fluorite-type NiSi2: theory against experiment

Formation energy: calculated: LDA -0.46 eV/atom; PBE -0.348 eV/atom; r2SCAN -0.351 eV/atom; RPBE -0.266 eV/atom; PET-OMat-S (machine-learned potential) -0.35 eV/atom; SevenNet-l3i5 (machine-learned potential) -0.361 eV/atom; PBEsol -0.451 eV/atom; vdW-DF2 -0.044 eV/atom; RPA@r2SCAN -0.226 eV/atom; HSE06 -0.353 eV/atom; GAM -0.507 eV/atom; SevenNet-0 (machine-learned potential) -0.375 eV/atom; the RPA on formation and cohesion (on PBEsol's orbitals) -0.25 eV/atom; optB86b-vdW -0.336 eV/atom | lab: -94.2 kJ/mol, or -0.325 eV/atom (formation enthalpy, 298 K)
Melting point: calculated: PET-OMat, by thermodynamic integration, by a universal potential 1245 K | lab: 993 °C, or 1266 K (CaF2 type)
Volume: calculated: HSE06 13 Å³/atom; vdW-DF 14.3 Å³/atom; SevenNet-0 (machine-learned potential) 13.4 Å³/atom; r2SCAN 13.01 Å³/atom; LDA 12.81 Å³/atom; HSE12s 12.9 Å³/atom; BEEF-vdW 13.45 Å³/atom; optPBE-vdW 13.69 Å³/atom; CHGNet 0.3.0 (machine-learned potential) 13.09 Å³/atom; PBE 13.46 Å³/atom; PBEsol 13.05 Å³/atom; TPSS 13.08 Å³/atom; rVV10 13.72 Å³/atom; HSE12+SOC 12.87 Å³/atom | lab: 13.17 Å³/atom (diffraction)